Simulation summary

When AlGaO3 (alloy, R-3c) is measured, the band gap is 6.45 eV (film, XPS energy-loss onset). the (100) beta-AlGaO₃ surface (space group C2/m, #12) (11.8 Å thick film) was studied in HSE06@PBE, where its computed E_gap equals 4.74 eV.
the (112̄0) AlGaIn₂N₄ surface (space group P3m1, #156) (8.4 Å thick film) was studied in HSE06@PBE, where its computed E_gap equals 1.75 eV.
the (112̄0) Al₂GaP₃ surface (space group P3m1, #156) (3.9 Å thick film) was studied in HSE06@PBE, where its computed E_gap equals 2.93 eV.
MgO₆PbTi₂ (space group I4mm, #107) was studied in SCAN, where its computed E_gap equals 2.49 eV.
LaLu₅O₁₂Sc₂ (space group Cm, #8) was studied in PBEsol, where its computed E_gap equals 3.71 eV.
the (100) NbO₅V surface (space group Pmn2₁, #31) (5.6 Å thick film) was studied in PBE, where its computed E_gap equals 2.25 eV.
In the lab, bulk Ag (phase not stated) shows a band gap of 0 eV (a metal, no gap). Within PBEsol, the (0001) 4H-metallic silver surface (16.4 Å thick film) is found to have a computed E_gap of 0.00 eV.
Within GLLB-SC, STeW (space group P3̄m1, #164) is found to have a computed E_gap of 0.56 eV.